First-principles data

We ran GFN1-xTB (tight binding) on rhombohedral bismuth(III) telluride (space group R-3m) (+1% biaxial strain parallel to (0001)) and found that its volume is 30 Å³/atom. As measured, unstrained Bi2Te3 (R-3m) has a volume of 33.87 Å³/atom (diffraction).

When stannite CZTSe is calculated with PBE0, the theoretical band gap is 1.3 eV. As measured, Cu2ZnSnSe4 (I-4) has a band gap of 1.04 eV.

When 6H-silicon carbide (space group P6_3mc) (+1.5% biaxial strain parallel to (0001), zero out-of-plane strain) is calculated with PBE, the hole mass (harmonic mean over directions) is 0.520 m_e, the energy relative to the unstrained cell is 8.286 meV/atom and the mean in-plane stress, positive in tension is 8.245 GPa. Experiment gives SiC (6H, P63mc) a hole mass of 1 m_e (p-type, Hall measurements).

When SnGeTiSiO8 (space group Imm2) is calculated with r2SCAN, the volume is 10 Å³/atom.

We ran r2SCAN on trigonal ordered Sn0.125Ge0.25Si0.625 (space group P3m1) and found that its density of states within about 0.2 eV of the Fermi level is 0.096 states/eV per atom.

When rhombohedral thallium bismuth sulfide (space group R-3m) (external pressure of 1 GPa) is calculated with PET-OMAD-S (machine-learned potential), the volume is 25 Å³/atom. Measurements on TlBiS2 (R-3m) at ambient pressure find a volume of 26.59 Å³/atom (295 K, diffraction).

When WTi2VO8 (space group Pm) is calculated with r2SCAN, the theoretical band gap is 0.0 eV.

When tetragonal iron cobalt nickel silicide FeCoNi2Si8 (space group P4mm) is calculated with optB88-vdW, the density of states within about 0.4 eV of the Fermi level is 0.338 states/eV per atom.

We ran r2SCAN on monoclinic ordered In0.125Ga0.375Al0.5N (space group Cm) and found that its shortest distance from N to its first shell of neighbours is 1.828 Å and its longest distance from N to its first shell of neighbours is 2.128 Å.

We ran vdW-DF on monoclinic lithium iron oxide Li2FeO3 (space group C2/m) (+2% biaxial strain parallel to (001), zero out-of-plane strain) and found that its density of states within about 0.4 eV of the Fermi level is 0.417 states/eV per atom and its largest spin moment on one atom is 1.706 μB.

When cubic strontium hafnate (space group Pm-3m) (at the lattice parameters of SrRuO3) is calculated with PET-OMat-S (machine-learned potential), the longitudinal speed of sound in a polycrystal is 7.267 km/s, the transverse speed of sound in a polycrystal is 3.882 km/s and the elastic Debye temperature is 556.1 K. In experiments on unstrained SrHfO3 (orthorhombic perovskite, Pnma), the longitudinal speed of sound is 6118 m/s (ceramic, 298 K, 91% dense, ultrasonic pulse-echo), the transverse speed of sound is 3531 m/s (ceramic, 298 K, 91% dense, ultrasonic pulse-echo) and the Debye temperature is 490 K (ceramic, from elastic constants, 91% dense, ultrasonic pulse-echo).

When rhombohedral ordered Cd0.5Zn0.5Te (space group R3m) is calculated with LAK, the volume is 34 Å³/atom.